Calculated properties

Calculations on ordered Zr0.5Ti0.5N [Pmma, no. 51] with HSE06 (remark: doubtful: it includes the strain energy of another functional's geometry) yield a ΔE_f of -1.7 eV per atom.

With PET-OMat-S (machine-learned potential), we obtain for LiCuGa2SeS3 [Cm] a ΔE_f of -0.8 eV per atom.

Calculations on IrNb5 [Cmmm, no. 65] (in the V5Ir lattice) with r2SCAN-L yield a mean density of states in a window of roughly ±0.2 eV centred on E_F of 0.615 states/eV per atom.

With MACE-MPA-0 (machine-learned potential), we obtain for NiNbGe [P4/nmm, no. 129] a highest Γ-point phonon frequency of the simulation cell of 301.5 cm^-1.

With GGA-PBEsol, we obtain for WC-type MoP a bulk modulus K of 238 GPa. Measurements on MoP (P-6m2) find a bulk modulus of 213 GPa (WC-type hexagonal, powder, 300 K, high-pressure synchrotron XRD).

With HSEsol, we obtain for BeZn2Ge3As6 [C2] an average volume per atom of 21 Å³/atom.

With LDA, we obtain for CuNa2AsS4 [I-42m, no. 121] (remark: without LO-TO splitting) a maximum zone-center phonon frequency (no LO-TO splitting) of 370 cm^-1.

Calculations on Zn2SnSiSbP3 [P1] with r²SCAN (remark: doubtful) yield an electron effective mass of 0.34 m_0.

Calculations on La2H2ClI3 [P3m1, no. 156] (in the Y2H2ClI3 lattice) with DD-PBE0 yield a calculated minimum vertical band gap of 4.277 eV.

Calculations on GeAs2S4 [R-3m, no. 166] with rVV10 (remark: without LO-TO splitting) yield a maximum zone-center phonon frequency (no LO-TO splitting) of 299 cm^-1.

Calculations on Mg3CdSe4 [Cm] with PET-OMAD-S (machine-learned potential) yield an average volume per atom of 27 Å³/atom.

With r²SCAN, we obtain for zinc-blende CdSe [F-43m] (-3% uniaxial strain along [111]) a calculated bandgap energy of 0.9 eV. As measured, unstrained CdSe (sphalerite, F-43m) has a band gap of 1.7 eV (300 K, direct).

With WC, we obtain for SnSrK2S4 [I-42m, no. 121] (biaxial ε_∥ = -4.5%, (001) plane) a strain energy of 20.16 meV/atom and a mean in-plane stress σ_∥ (positive = tensile) of -2.937 GPa.

Calculations on MoRhCu [Imm2] with r²SCAN yield a ΔE_f of 0.0 eV per atom.

Calculations on ScRbTe2 [P6_3/mmc, no. 194] (biaxial ε_∥ = -0.8%, (0001) plane) with GGA-PBEsol yield a strain energy of 0.829 meV/atom and a mean in-plane stress σ_∥ (positive = tensile) of -0.512 GPa.

Calculations on α-Ti [P6_3/mmc, no. 194] (ε_[11-20] = +0.5%, uniaxial) with r²SCAN yield a lowest Γ-point phonon frequency excluding acoustic modes (imaginary reported as negative) of 147.0 cm^-1.

Calculations on V2CaO6 [C2/m, no. 12] (-4.5% biaxial strain in (001), no Poisson relaxation) with GGA-PBEsol yield a lowest Γ-point phonon frequency excluding acoustic modes (imaginary reported as negative) of 120.3 cm^-1, an orientationally averaged electronic relative permittivity ε_r,∞ of 4.080 and a zero-frequency electronic refractive index (directional average) of 2.020.

Calculations on Cs2KRbAu4Se4 [Imm2] with optB86b-vdW yield a calculated bandgap energy of 1.6 eV.

With GGA-PBEsol, we obtain for Al6ScY2 [P6/mmm, no. 191] (in the Y2ScGa6 lattice) (remark: doubtful) a mean density of states in a window of roughly ±0.2 eV centred on E_F of 0.539 states/eV per atom.

With HSE06, we obtain for SnO [Pmn2_1, no. 31] (shear strain of +1.5% between the [100] and [010] directions) a calculated bandgap energy of 2.1 eV. In experiments on unstrained SnO (P4/nmm), the band gap is 0.7 eV (indirect, approximate).

Calculations on NiTe [R-3m, no. 166] (ε_[1-100] = +2%, uniaxial) with r2SCAN+D3(BJ) yield a lowest Γ-point phonon frequency excluding acoustic modes (imaginary reported as negative) of 79.48 cm^-1.

With PET-OMat-S (machine-learned potential), we obtain for AgAu3Hf2 [P4mm, no. 99] a lowest Γ-point phonon frequency excluding acoustic modes (imaginary reported as negative) of 60.89 cm^-1.

Calculations on Mn2CoAl [P4mm] with r²SCAN yield an average volume per atom of 13 Å³/atom.

Calculations on GaV3O8 [Cm, no. 8] (ε_[010] = -1.2%, uniaxial) with r²SCAN yield a magnetization M of 0.2 μ_B/atom.